Calculated properties

At the DFT (PBEsol) level, Cs2TiSe3 in Cmcm shows an average volume per atom of 33.7 Å^3/atom. According to r2SCAN meta-GGA, Heusler VNi2Sn has an average volume per atom of 13.6 Å^3/atom. In experiments on it, the volume is 13.74 Å³/atom (diffraction). At the HSE06 hybrid DFT level, In1 Lu1 Sc1 Zn1 in I4/mmm (+1.5% biaxial strain in the (110) plane) shows an average volume per atom of 22.1 Å^3/atom. According to PET-OMAD-S (machine-learned potential), Si3 Sn1 in Fmm2 has an average volume per atom of 24.5 Å^3/atom. According to DFT-LDA, fcc Ca in Fm-3m (-1.5% uniaxial strain along [111]) has an average volume per atom of 37.6 Å^3/atom. Measurements on unstrained Ca (Fm-3m) find a volume of 43.34 Å³/atom (diffraction). At the r2SCAN meta-GGA level, Ca3 In2 Mg3 in P-62m shows an average volume per atom of 29.4 Å^3/atom. According to DFT (PBEsol), Ir1 Zr2 in I4/mcm has an average volume per atom of 19.7 Å^3/atom. According to PET-MAD-S 1.6 (machine-learned potential), WC-type HfS in P-6m2 (+1.2% biaxial strain in the (11-20) plane) has an average volume per atom of 17.3 Å^3/atom.